DFT (r2SCAN) gives SnS (Pnma) (remark: doubtful: it relaxed to a cell whose proportions differ from the given one's by over 8%) a G_VRH of 18.28 GPa, a Hill Young's modulus EH of 44.38 GPa, an isotropic Poisson ratio (VRH) of 0.214, a polycrystalline P-wave velocity of 3.193 km/s and a vt (polycrystal) of 1.927 km/s. In the lab, it shows a shear modulus of 14.5 GPa (ultrasonic pulse echo), a Young's modulus of 39.6 GPa (ultrasonic pulse echo), a Poisson's ratio of 0.251 (polycrystal, 97% dense, ultrasonic longitudinal and transverse speeds), a longitudinal speed of sound of 3715 m/s (ultrasonic pulse echo) and a transverse speed of sound of 1701 m/s (ultrasonic pulse echo).
SevenNet-l3i5 (machine-learned potential) gives AuPt (P-6m2) a G_VRH of 43.95 GPa, a Hill Young's modulus EH of 122.7 GPa, a relative energy E_rel vs. the CuPt-type polymorph of 18.84 meV atom⁻¹, an isotropic Poisson ratio (VRH) of 0.395, a polycrystalline P-wave velocity of 3.627 km/s and a vt (polycrystal) of 1.509 km/s.